DFT results

Sc3BiTe2 (space group I4/mmm) was studied in DFT (r2SCAN), where its V/N equals 26.0 Å^3/atom.
Within DFT (PBEsol), wolframite-type InVO4 (space group P2/c) is found to have a V/N of 11.0 Å^3/atom. Experiment gives InVO4 (Cmcm) a volume of 13.53 Å³/atom (diffraction).
CsNa2H2F (space group Immm) was studied in r2SCAN+rVV10, where its V/N equals 18.2 Å^3/atom.
Within DFT (PBEsol), Ti4InSn (space group P-6m2) is found to have a V/N of 17.7 Å^3/atom.
Co3Zn (space group R-3m) was studied in PET-OMat-S (machine-learned potential), where its V/N equals 11.5 Å^3/atom.
WRhNi4 (space group F-43m) was studied in DFT (PBEsol), where its V/N equals 11.5 Å^3/atom.
Fe2PdMn5Co (space group Cm) was studied in PET-OMat-S (machine-learned potential), where its V/N equals 11.9 Å^3/atom.
Fe2Pt3Ni4 (space group C2/m) was studied in DFT (PBEsol), where its V/N equals 12.3 Å^3/atom.
Nb2W3Mo4 (space group P-3m1) was studied in PET-OMat-S (machine-learned potential), where its V/N equals 16.4 Å^3/atom.
L21-TiNi2Al was studied in SevenNet-l3i5 (machine-learned potential), where its V/N equals 12.7 Å^3/atom.
Within PET-OMAD-S (machine-learned potential), Ba6MoW3O18 (space group R3) is found to have a V/N of 14.5 Å^3/atom.
Ca3Hg2AsP3 (space group Cm) was studied in DFT (PBEsol), where its V/N equals 21.9 Å^3/atom.
Within EAM (force field), Fe3Ni3Pd2 (space group Cmmm) is found to have a V/N of 12.3 Å^3/atom.
AlTe (space group Fm-3m) was studied in HSEsol, where its V/N equals 23.9 Å^3/atom.
rock-salt YBi was studied in PET-OMat-S (machine-learned potential), where its V/N equals 31.9 Å^3/atom.
Ba2CdAsBi (space group Cmc21) was studied in DFT (r2SCAN), where its V/N equals 36.4 Å^3/atom.